DFT results

Ge7 Sn1 (space group Pmn2₁) was studied in GFN1-xTB (tight binding), where its volume equals 25.2 Å³/atom.
Within DFT-PBEsol, Pb3 S6 Sn2 Zn1 (space group P4mm) is found to have a volume of 23.8 Å³/atom.
Within PET-MAD-S 1.6 (machine-learned potential), C1 Ge7 Si8 (space group C2) is found to have a volume of 19.5 Å³/atom.
Co2 Ge1 Ru2 Si1 (space group P6̄m2) (at a pressure of 4 GPa) was studied in MACE-MPA-0 (machine-learned potential), where its volume equals 12.3 Å³/atom.
InGaAl2N4 (space group Pm) (+0.75% uniaxial strain along [100]) was studied in DFT-PBEsol, where its volume equals 11.9 Å³/atom.
Co1 Ge2 Ni3 Si2 (space group Pm) (biaxially strained by +1.6% in the (010) plane) was studied in PET-OMat-S (machine-learned potential), where its volume equals 12.8 Å³/atom.
zinc-blende BP was studied in DFT-PBE, where its volume equals 11.8 Å³/atom. In experiments on it, the volume is 11.77 Å³/atom (diffraction).
Mo3ReS6Se2 (space group Cm) (-2.25% biaxial strain in the (100) plane) was studied in PBE+D3(BJ), where its volume equals 17.1 Å³/atom.
Within DFT (LDA), tetragonal zircon BiVO₄ (space group I4₁/amd) (uniaxial [110] strain of -2.4%) is found to have a volume of 14.0 Å³/atom. When unstrained BiVO4 (I41/amd) is measured, the volume is 14.63 Å³/atom (diffraction).
Within SevenNet-0 (machine-learned potential), Ge2 N4 Si1 (space group P2₁/m) (biaxially strained by -1.5% in the (001) plane) is found to have a volume of 11.7 Å³/atom.
alpha-CsCl (space group Pm3̄m) (biaxially strained by +1% in the (001) plane) was studied in PET-OMat-S (machine-learned potential), where its volume equals 37.9 Å³/atom. As measured, unstrained CsCl (Pm-3m) has a volume of 34.84 Å³/atom (diffraction).
Within DFT-r2SCAN, Ni2 P2 Th1 (space group P4/nmm) (biaxially strained by +0.75% in the (100) plane) is found to have a volume of 15.2 Å³/atom.